Calculated properties

CuS6Br2 (P-1) / r²SCAN+rVV10 shifted to the HSE06 gap / static refractive index n(0) 2.56 / ε∞ 6.53 / index of refraction n for 589 nm light 2.63 / long-wavelength Δn 0.546 / 589 nm birefringence 0.759 / threshold energy for direct absorption of 1 per micrometer 1.58 eV
NbRhIrZn (#119) / r²SCAN / mean ε2 over 800–2500 nm (interband only, no Drude term) 16
Au14GeSb (Amm2) / r²SCAN / Au–Ge nearest-neighbor distance 2.88 Å / Au–Au nearest-neighbor distance 2.91 Å / Au–Sb nearest-neighbor distance 2.92 Å
Sr3LaB24 (#65) / r²SCAN / imaginary dielectric function ε2 (interband only) at 0.5 eV 10 / imaginary dielectric function ε2 (interband only) at 0.75 eV 1.9 / imaginary dielectric function ε2 (interband only) at 1 eV 0.58 / imaginary dielectric function ε2 (interband only) at 1.25 eV 0.25 / imaginary dielectric function ε2 (interband only) at 1.5 eV 0.18 / imaginary dielectric function ε2 (interband only) at 2 eV 0.61
C2H10GaN (C2/c) / r²SCAN+rVV10 / average volume per atom 9.0 Å^3/atom [lab value: volume 9.79 Å³/atom (150 K, diffraction)]
TlAuPuSe3 (#63) / r²SCAN+rVV10 / energy separation between the spin-up and spin-down valence band maxima 0.10 eV / energy of the other spin channel's band edge above the conduction band minimum 1.32 eV
Y2MgFeC (#123) / r²SCAN / G 50.2 GPa / Young's modulus 125 GPa / ν 0.24 / density ρ 4.60 g/cm³ / B 80.9 GPa / A^U 1.3
Er2H2I3Cl (#156) / r²SCAN+rVV10 / VB1–VB2 splitting 0.00 eV